compound & space group & case & theory & remark & result & expt. \\
\hline
LuZrIrZn & P4/nmm, no. 129 & - & r2SCAN meta-GGA & - & volume 19.1 Å³ per atom & - \\
spinel ZnSc2Te4 & - & - & HSE06 hybrid DFT & - & calculated least direct gap 0.19 eV & - \\
SmMnB2 & Pnma, no. 62 & compare: mixture & DFT (PBEsol) & 4f levels left out & volume in PBEsol 11.73 Å³ per atom; formation energy in PBEsol -0.371 eV per atom & - \\
cubic potassium trifluoromanganate & - & - & r2SCAN+rVV10 & - & volume 14.5 Å³ per atom & volume = 14.65 Å³/atom (293 K, diffraction) \\
CrAs2O7 & C2/c & - & r2SCAN+U & - & largest atomic moment 1.95 μB; magnetisation 0.25 T; size of the spin polarisation at Fermi level 100 %; lead of parallel spins over the best other order 5 meV per magnetic atom & - \\
CsLiBrCl & Cmcm, no. 63 & - & r2SCAN+rVV10 & - & density 3.43 g/cm³; energy above competing phases 14 meV/atom; cohesive energy 3.38 eV/atom & - \\
CoAs2 & P21/c & - & r2SCAN meta-GGA & - & formation energy -0.28 eV per atom & formation enthalpy = -92.1 kJ/mol \\
ZrTi2W2 & I4/mmm, no. 139 & - & DFT (PBE) & - & density 10.35 g/cm³; energy above competing phases 102 meV/atom; cohesive energy 6.70 eV/atom; states at Fermi level 1.18 per eV per atom & - \\
Ba4FeO5 & Cmcm, no. 63 & - & PBE+U & - & net magnetic moment 0.00 μB per atom & - \\
Ba2OsH6 & P-3m1 & - & DFT (PBE) & - & density 6.20 g/cm³; energy above competing phases 91 meV/atom; cohesive energy 3.31 eV/atom & - \\
BaSr2Ag3P3 & P6_3/mmc, no. 194 & - & r2SCAN meta-GGA & - & calculated band gap 0.31 eV & - \\
LiLuZnP2 & P3m1 & - & r2SCAN meta-GGA & - & formation energy -1.07 eV per atom & - \\